CoPdN3 (space group R3c); PET-OMAD-S (machine-learned potential) (remark: without LO-TO splitting); highest Γ-point phonon frequency 711 cm^-1
Ag2PbSiO4 (space group P-6m2); PET-OMat-S (machine-learned potential) (remark: without LO-TO splitting); highest Γ-point phonon frequency 1057 cm^-1
MgGa2S2Se2 (space group P1); PET-OMat-S (machine-learned potential) (remark: without LO-TO splitting); highest Γ-point phonon frequency 331 cm^-1
LiB (space group P6_3/mmc); MACE-MPA-0 (machine-learned potential) (remark: without LO-TO splitting); highest Γ-point phonon frequency 1175 cm^-1
chalcopyrite LiGaTe2; PBEsol (remark: without LO-TO splitting); highest Γ-point phonon frequency 321 cm^-1 [measured: highest zone-centre phonon 340 cm⁻¹ (Raman and infrared spectra)]
Hg4P6N12O (space group I-43m); PET-OMat-S (machine-learned potential) (remark: without LO-TO splitting); highest Γ-point phonon frequency 1108 cm^-1
ordered Cs2.5Li0.5Sb0.5As0.5 (space group R3m); PET-OMat-S (machine-learned potential) (remark: without LO-TO splitting); highest Γ-point phonon frequency 426 cm^-1
Hf7Mo (space group P4/mmm); SevenNet-0 (machine-learned potential) (remark: without LO-TO splitting); highest Γ-point phonon frequency 144 cm^-1
C2N2Se (space group Cmce), at 8 GPa; rVV10 (remark: without LO-TO splitting); highest Γ-point phonon frequency 2220 cm^-1
TlCuBrI (space group P3m1); r2SCAN (remark: without LO-TO splitting); highest Γ-point phonon frequency 142 cm^-1
La2Mo2C3 (space group C2/m); PET-MAD-S 1.6 (machine-learned potential) (remark: without LO-TO splitting); highest Γ-point phonon frequency 559 cm^-1
HgPbMg2Te4 (space group C2/m); PET-OMat-S (machine-learned potential) (remark: without LO-TO splitting); highest Γ-point phonon frequency 182 cm^-1
InAl5PAs5 (space group P3m1); GFN1-xTB (tight binding) (remark: without LO-TO splitting); highest Γ-point phonon frequency 386 cm^-1
Ba4PbSeI2 (space group P2/m); PET-OMat-S+D3(BJ) (machine-learned potential) (remark: without LO-TO splitting); highest Γ-point phonon frequency 113 cm^-1
SnZnSSe (space group P2/m); MACE-MPA-0 (machine-learned potential) (remark: without LO-TO splitting); highest Γ-point phonon frequency 199 cm^-1
Ta3Nb4 (space group I4/mmm); MACE-MPA-0 (machine-learned potential) (remark: without LO-TO splitting); highest Γ-point phonon frequency 195 cm^-1